Computed values

Compound  Symmetry  Case  experiment  Functional  Volume [Å³/atom]
hexagonal MgPt2Ge  P63/mmc  -  -  r²SCAN  16.6
ZnMnSi2O6  C2/c  -  -  HSE06  11.7
orthorhombic CaY2S4  Pnma  -  -  HSE06  23.7
CrB-type ZrAl  Cmcm  -  -  r²SCAN  19.6
CsNd2Ag3Te5  Cmcm  -  volume = 31.85 Å³/atom (293 K, diffraction)  r2SCAN+rVV10  31.9
C54 TiGe2  -  -  volume = 15.97 Å³/atom (diffraction)  r²SCAN  15.8
trigonal Sn3Te2Se  P-3m1  -  -  r2SCAN+rVV10  30.1
NaFeAs2O7  P21/c  -  -  HSE06  13.0
hexagonal Nb3S4  P63/m  -  -  r²SCAN  19.5
CrTa11N12  C2  -  -  r²SCAN  10.6
orthorhombic MgPt2Ga2  Pmmn  -  -  r²SCAN  16.7
monoclinic Hg24Cd8BTe32  Cm  no spin  -  r2SCAN+rVV10  34.2
Dy3GaSe2  Immm  -  -  r²SCAN  24.4
orthorhombic BaAu2SiSe4  I222  -  -  r2SCAN+rVV10  27.0
alpha-CuInSe2  -  -  volume = 24.26 Å³/atom (diffraction)  r²SCAN  24.6
Ca15PbBi32O64  C2/m  -  -  r2SCAN+rVV10  17.0